crystal & symmetry & case & experiment & functional & remark & result \\
\hline
rhombohedral CaTiO3 & R-3, #148 & O_i^{×}, 40-atom simulation cell & undoped CaTiO3 (Pnma): band gap = 3.4 eV (single crystal) & HSE & - & computed largest gap near EF 5.052 eV; computed HOMO-LUMO energy gap ΔEHL 5.052 eV \\
ZrGeO4 & I41/a & - & - & evGW0@r2SCAN & - & computed largest gap near EF 6.249 eV; computed HOMO-LUMO energy gap ΔEHL 6.249 eV \\
monoclinic CuAlSeTe & Cc, #9 & - & - & vdW-DF-cx & - & computed largest gap near EF 1.028 eV; computed HOMO-LUMO energy gap ΔEHL 1.028 eV \\
rhombohedral ordered Mg0.125Zn0.875O & R3m, #160 & - & - & r2SCAN+rVV10 & - & computed largest gap near EF 1.257 eV; computed HOMO-LUMO energy gap ΔEHL 1.257 eV \\
K3Ta2NbO9 & Cmmm & - & - & GW (G0W0 from r2SCAN) & - & computed largest gap near EF 3.136 eV; computed HOMO-LUMO energy gap ΔEHL 3.136 eV \\
tetragonal LiZn2GaSe4 & I-42m, #121 & v_Se^{×}, 40-atom simulation cell & - & HSE & - & computed largest gap near EF 2.792 eV; computed HOMO-LUMO energy gap ΔEHL 2.792 eV \\
monoclinic AsOF & P21, #4 & H_i^{×}, 36-atom simulation cell & - & DSH & doubtful & computed largest gap near EF 4.278 eV \\
Cu2ZnSiSe4 & Pmn21 & Pb substituting for Si, 1 in 4 & undoped Cu2ZnSiSe4 (orthorhombic, wurtzite-derived, Pmn21): band gap = 2.2 eV & DSH & doubtful & computed largest gap near EF 1.228 eV \\
chalcopyrite CdGeP2 & I-42d & Zr substituting for Cd, 1 in 16 & undoped CdGeP2 (chalcopyrite, I-42d): band gap = 1.8 eV (298 K) & DD-RSH-CAM & - & computed largest gap near EF 0.751 eV; computed HOMO-LUMO energy gap ΔEHL 0.694 eV; total spin magnetic moment of the cell 2 Bohr magnetons; highest spin moment of any atom 0.703 Bohr magnetons \\
monoclinic BaAg2SiSe2Te2 & C2, #5 & - & - & HSE & - & computed largest gap near EF 1.080 eV; computed HOMO-LUMO energy gap ΔEHL 1.080 eV \\
rhombohedral KIrS2 & R3m, #160 & - & - & HSE & - & computed largest gap near EF 2.312 eV; computed HOMO-LUMO energy gap ΔEHL 2.312 eV \\
rhombohedral CdCN2 & R-3m, #166 & - & - & PBEsol+U & - & computed largest gap near EF 2.241 eV; computed HOMO-LUMO energy gap ΔEHL 2.241 eV \\
rhombohedral Y2LuAlO6 & R-3, #148 & - & - & DD-r2SCANH & - & computed largest gap near EF 7.060 eV; computed HOMO-LUMO energy gap ΔEHL 7.060 eV \\
cubic TiSiO4 & F-43m, #216 & Ga_Si, sublattice concentration 1/4 & - & GGA-PBEsol & - & computed largest gap near EF 4.210 eV; computed HOMO-LUMO energy gap ΔEHL 0.000 eV \\
MgSiO3 post-perovskite & - & Ag_Mg, sublattice concentration 1/12 & undoped MgSiO3 (enstatite, Pbca): band gap = 8.8 eV (300 K, normal-incidence specular reflectance) & HSE & - & computed largest gap near EF 4.226 eV; computed HOMO-LUMO energy gap ΔEHL 1.947 eV; total spin magnetic moment of the cell 1 Bohr magnetons; highest spin moment of any atom 0.498 Bohr magnetons \\
trigonal GaAl2P3 & P3m1, #156 & - & - & GGA-PBEsol & - & computed largest gap near EF 1.520 eV; computed HOMO-LUMO energy gap ΔEHL 1.520 eV \\
orthorhombic Rb4Zn2PbSn & Amm2, #38 & Sn_i^{×}, 32-atom simulation cell & - & PBE0 & - & computed largest gap near EF 1.244 eV; computed HOMO-LUMO energy gap ΔEHL 1.244 eV \\
monoclinic HfZrSSe3 & P2/m, #10 & - & - & TASK & - & computed largest gap near EF 1.071 eV; computed HOMO-LUMO energy gap ΔEHL 1.071 eV \\
monoclinic TiSe3 & P21/m, #11 & Te_Se (site 3 of 3), sublattice concentration 1/24 & - & GFN1-xTB (tight binding) & - & computed largest gap near EF 0.295 eV; computed HOMO-LUMO energy gap ΔEHL 0.295 eV \\
rhombohedral InGa5Sb6 & R3, #146 & As_Sb (site 4 of 4), sublattice concentration 1/24 & - & HSE & - & computed largest gap near EF 0.441 eV; computed HOMO-LUMO energy gap ΔEHL 0.441 eV \\
B-Nb2O5 & C2/c, #15 & Al_Nb, sublattice concentration 1/8 & undoped Nb2O5 (phase not stated): band gap = 3.49 eV (approximate) & HSE & - & computed largest gap near EF 2.445 eV; computed HOMO-LUMO energy gap ΔEHL 2.445 eV; total spin magnetic moment of the cell 2 Bohr magnetons; highest spin moment of any atom 0.829 Bohr magnetons \\
tetragonal SrHF & P4/nmm, #129 & Br_F, sublattice concentration 1/8 & - & r2SCAN+rVV10 & - & computed largest gap near EF 3.053 eV; computed HOMO-LUMO energy gap ΔEHL 3.053 eV \\
monoclinic La3NTe3 & C2/m, #12 & O_N, sublattice concentration 1/4 & - & r2SCAN+D3(BJ)-ATM & - & computed largest gap near EF 1.448 eV; computed HOMO-LUMO energy gap ΔEHL 0.000 eV \\
orthorhombic AgHS & Aem2, #39 & - & - & HSE06+D3(BJ) & - & computed largest gap near EF 2.832 eV; computed HOMO-LUMO energy gap ΔEHL 2.832 eV \\
monoclinic SrAl4O7 & C2/c, #15 & - & SrAl4O7 (C2/c): optical gap = 5.11 eV (powder, doped with 15% Dy3+, combustion synthesis, UV absorption) & r²SCAN & - & computed largest gap near EF 4.472 eV; computed HOMO-LUMO energy gap ΔEHL 4.472 eV \\
Rb3NaMo2O8 & P-3m1 & - & optical gap = 4.84 eV (UV-vis-NIR diffuse reflectance edge) & HSE & - & computed largest gap near EF 6.106 eV; computed HOMO-LUMO energy gap ΔEHL 6.106 eV \\
monoclinic Ba3Sn2O7 & P2/m, #10 & Na_Ba (8-fold site), sublattice concentration 1/6 & - & HSE12 & - & computed largest gap near EF 2.791 eV; computed HOMO-LUMO energy gap ΔEHL 0.000 eV; total spin magnetic moment of the cell 1 Bohr magnetons; highest spin moment of any atom 0.395 Bohr magnetons \\
Mg2SiO4 & P-3m1 & Hf substituting for Mg (site 2 of 2), 1 in 12 & undoped Mg2SiO4 (Pnma): optical gap = 8.4 eV (optical absorption and reflectivity) & optB88-vdW & - & computed largest gap near EF 4.407 eV; computed HOMO-LUMO energy gap ΔEHL 0.396 eV \\
orthorhombic LaLu2TaO7 & Cmcm, #63 & Nb_Ta, sublattice concentration 1/4 & - & HISS & - & computed largest gap near EF 5.545 eV; computed HOMO-LUMO energy gap ΔEHL 5.545 eV \\
rhombohedral Ta2W2O11 & R-3m, #166 & - & - & HSE06+D3(BJ) & - & computed largest gap near EF 4.341 eV; computed HOMO-LUMO energy gap ΔEHL 4.341 eV \\
monoclinic SnGe4S2Te3 & Cm, #8 & - & - & GAM & - & computed largest gap near EF 0.505 eV; computed HOMO-LUMO energy gap ΔEHL 0.505 eV \\
Cs2NaMnH6 & P-3m1 & neutral Cs interstitial, 60-atom cell & - & HISS & doubtful & computed largest gap near EF 2.649 eV \\